{"formula": "tetragonal ScGaN₂ (scandium gallium nitride)", "sg": "P4̄m2", "xc": "LDA", "ΔH_f [eV atom⁻¹]": -1.49}
{"formula": "SiGe", "sg": "I-4m2", "xc": "LDA", "electronic density of states near the Fermi level (within about 0.2 eV) [states/eV per atom]": 0.351, "average Fermi velocity [10⁵ m/s]": 13.44}
{"formula": "monoclinic Al₇P₄As₂Sb", "sg": "Cm", "xc": "SevenNet-l3i5 (machine-learned potential)", "arithmetic mean of the Voigt and Reuss shear moduli [GPa]": 33.83, "VRH-averaged elastic modulus E [GPa]": 87.37, "Poisson's ratio ν_H in the Hill approximation": 0.291, "empirical Vickers hardness estimate [GPa]": 5.108, "polycrystalline longitudinal sound velocity [km/s]": 6.135, "transverse wave speed c_T in a polycrystalline solid [km/s]": 3.330}
{"formula": "AlCu", "sg": "R-3m", "measured": "AlCu (η2, C2/m): formation enthalpy -39.9 kJ/mol", "xc": "revTPSS", "remark": "doubtful: it includes the strain energy of another functional's geometry", "ΔH_f [eV atom⁻¹]": -0.10}
{"formula": "orthorhombic MgZnTe₂ (magnesium zinc telluride)", "sg": "Cmmm", "xc": "GGA-PBE", "volume per atom [Å³/atom]": 33.5}
{"formula": "monoclinic KBSe₂", "sg": "Cm", "case": "5 GPa", "xc": "GGA-PBEsol", "electronic density of states near the Fermi level (within about 0.2 eV) [states/eV per atom]": 0.349, "average Fermi velocity [10⁵ m/s]": 3.880}
{"formula": "rhombohedral ScInN₂ (scandium indium nitride)", "sg": "R3̄m", "xc": "PET-MAD-S 1.6 (machine-learned potential)", "elastic constant C44 [GPa]": 106.9, "Poisson's ratio ν_H in the Hill approximation": 0.240, "polycrystalline longitudinal sound velocity [km/s]": 7.465, "transverse wave speed c_T in a polycrystalline solid [km/s]": 4.365, "Debye temperature from elastic constants [K]": 631.4}
{"formula": "tetragonal Al-Cu compound Al₂Cu", "sg": "I4/mcm", "case": "9 GPa", "measured": "Al2Cu (C16, I4/mcm) at ambient pressure: density 4.357 g/cm³; Al2Cu (θ, I4/mcm) at ambient pressure: a = 6.06, c = 4.87 Å", "xc": "GGA-PBEsol", "a-axis length [Å]": 5.853, "lattice constant c [Å]": 4.712, "mass per unit volume [g/cm^3]": 4.835, "mean nearest-neighbour distance [Å]": 2.451}
{"formula": "C15 TaV₂", "case": "-4.5% (001) biaxial strain", "measured": "unstrained TaV2 (Fd-3m): volume 15.29 Å³/atom (diffraction)", "xc": "SevenNet-0 (machine-learned potential)", "volume per atom [Å³/atom]": 14.7}
{"formula": "trigonal Al₄TeSeS₂", "sg": "P3m1", "xc": "PBE+D3(BJ)", "minimum optical phonon frequency ω_min at the Γ point (imaginary modes negative) [cm⁻¹]": 22.71}
{"formula": "trigonal Zr₄Al₂CN", "sg": "P3̄m1", "xc": "GGA-PBE", "electronic density of states near the Fermi level (within about 0.2 eV) [states/eV per atom]": 0.379}
{"formula": "cubic Ge", "sg": "Ia3̄", "measured": "Ge (Fd-3m): shear modulus 55.7 GPa (isotropic average), Young's modulus 130 GPa, Poisson's ratio 0.26 (296 K), microindentation hardness 800 kgf/mm² (single crystal), longitudinal speed of sound 5.41 km/s", "xc": "Tersoff (force field)", "arithmetic mean of the Voigt and Reuss shear moduli [GPa]": 37.67, "VRH-averaged elastic modulus E [GPa]": 96.27, "E − E(diamond structure) [meV/atom]": 262.9, "Poisson's ratio ν_H in the Hill approximation": 0.278, "empirical Vickers hardness estimate [GPa]": 5.689, "polycrystalline longitudinal sound velocity [km/s]": 4.615}